When Sc6TiTe2 (P-62m) is calculated with MACE-MPA-0 (machine-learned potential), the atomic volume is 23.3 Å^3/atom.
When L21 CuRh2Sn is calculated with rSCAN, the near-Fermi-level density of states (DOS, window half-width ≈ 0.2 eV) is 0.371 states/eV per atom and the ⟨vF⟩ is 5.457 10⁵ m/s.
When PtPdSi (F-43m) (+3% uniaxial strain along [001], other dimensions held) is calculated with PET-MAD-S 1.6 (machine-learned potential) (remark: without LO-TO splitting), the highest optical phonon frequency at Γ is 292 cm-1.
We ran GGA-PBEsol on HgBi3 (No. 139) and found that its calculated band gap is 0.00 eV.
We ran GGA-PBE on potassium phosphide (No. 194) and found that its shear modulus (VRH average) is 6.06 GPa, its polycrystalline Young's modulus (Hill) is 15.91 GPa, its C11 is 23.18 GPa, its C12 is 14.03 GPa and its C13 is 5.08 GPa.
We ran GLLB-SC on Sc3InN4 (No. 12) (-1.5% biaxial strain in the (001) plane) and found that its calculated band gap is 2.55 eV.
When Pb2SSe (No. 166) is calculated with PET-OMat-S (machine-learned potential), the atomic volume is 28.5 Å^3/atom.
We ran PET-MAD-S 1.6 (machine-learned potential) on Pt5Ga3 (Cmmm) and found that its atomic volume is 14.9 Å^3/atom. As measured, Pt5Ga3 (Cmmm) has a volume of 14.74 Å³/atom (diffraction).
When Mg5ZnO6 (No. 65) is calculated with GGA-PBE (remark: doubtful: it includes the strain energy of another functional's geometry), the formation enthalpy is -2.45 eV per atom.
When FeCoNi (No. 107) is calculated with PET-OMat-S (machine-learned potential), the atomic volume is 11.1 Å^3/atom.
When BiSbSe2Te (No. 10) is calculated with rev-vdW-DF2, the calculated band gap is 0.33 eV. In the lab, BiSbSe2Te (alloy, R-3m) shows a band gap of 0.26 eV (5 K, onset of infrared transmittance).
We ran r2SCAN meta-GGA on cubic perovskite KNiF3 (Pm-3m) (+1.5% biaxial strain in the (001) plane) (remark: not the ground state) and found that its atomic volume is 13.2 Å^3/atom.
We ran MACE-MPA-0 (machine-learned potential) on Heusler MnNi2Sn (No. 225) (-1% uniaxial strain along [110]) and found that its atomic volume is 13.9 Å^3/atom. Measurements on unstrained MnNi2Sn (Fm-3m) find a volume of 13.91 Å³/atom (diffraction).
We ran GLLB-SC on beta-silicon nitride (No. 176) (+1.5% shear strain between [11-20] and [1-100]) and found that its direction-averaged hole mass mh (harmonic mean) is 1.196 mₑ.
We ran PW91 on SrCaTi2O6 (No. 63) (+1% biaxial strain in the (001) plane) (remark: doubtful) and found that its direction-averaged hole mass mh (harmonic mean) is 1.764 mₑ.
When ZnHfP2 (No. 160) is calculated with GGA-PBEsol, the formation enthalpy is -0.35 eV per atom.
We ran GGA-PBE on chalcopyrite copper gallium telluride (No. 122) (+1.6% biaxial strain in the (001) plane) and found that its out-of-plane strain normal to (001) is -1.737 %.
When CuPt-ordered Ga2AsSb is calculated with MS2, the near-Fermi-level density of states (DOS, window half-width ≈ 0.2 eV) is 0.016 states/eV per atom.
When Pb3ZrTi2O9 (No. 25) is calculated with revTPSS (remark: doubtful: it includes the strain energy of another functional's geometry), the formation enthalpy is -2.38 eV per atom.
We ran r2SCAN meta-GGA on SrV2Al2O7 (P1) and found that its magnetic moment is 0.33 Bohr magnetons per atom.
We ran GGA-PBEsol on SrPbHf2O6 (Amm2) and found that its unit cell dimension a is 4.134 Å, its lattice parameter b is 8.173 Å, its length of lattice vector c is 8.157 Å, its density ρ is 9.012 g cm⁻³, its ⟨dNN⟩ is 2.152 Å and its shortest O–neighbor distance in the first coordination shell is 2.028 Å.
When Nb2CN (No. 65) (P4/mmm order) is calculated with GGA-PBE (remark: doubtful: it includes the strain energy of another functional's geometry), the total energy with respect to the Amm2-ordered phase is 5.336 meV atom⁻¹.
When Hf5Al2C3 (No. 166) (-1.2% biaxial strain in the (0001) plane) is calculated with GGA-PBE, the energy difference ΔE with respect to the unstrained lattice is 5.241 meV atom⁻¹ and the mean biaxial stress (tension positive) is -4.458 GPa.
When Nb4BCTe2 (No. 164) is calculated with GGA-PBE, the formation enthalpy is -0.45 eV per atom.
When SiGe5N8 (No. 6) (-0.8% biaxial strain in the (001) plane) is calculated with r2SCAN meta-GGA, the atomic volume is 11.9 Å^3/atom.
When BePr3PTe4 (No. 215) is calculated with GGA-PBEsol, the atomic volume is 32.2 Å^3/atom.
We ran PET-OMAD-S (machine-learned potential) on Cs2ClBr (No. 123) (+3.6% biaxial strain in the (001) plane) and found that its lowest zone-center optical phonon frequency (negative if imaginary) is 27.39 cm-1.
We ran GGA-PBEsol on CaZrSi2 (Amm2) and found that its maximum first-shell Zr–neighbour separation r_max is 3.044 Å.
When PbTiO2S (No. 99) (at 5 GPa) is calculated with GGA-PBE (remark: doubtful), the electron effective mass m* is 0.82 mₑ.
When HgSTe4 (No. 59) (at 3 GPa) is calculated with GGA-PBEsol (remark: doubtful), the near-Fermi-level density of states (DOS, window half-width ≈ 0.4 eV) is 0.449 states/eV per atom.
When Sc2RuFeO6 (No. 146) is calculated with GGA-PBE, the atomic volume is 11.2 Å^3/atom.
When TaPtAs2I2 (No. 6) is calculated with PBE+D3(BJ), the mean radius of the first coordination shell around the iodine site is 2.868 Å.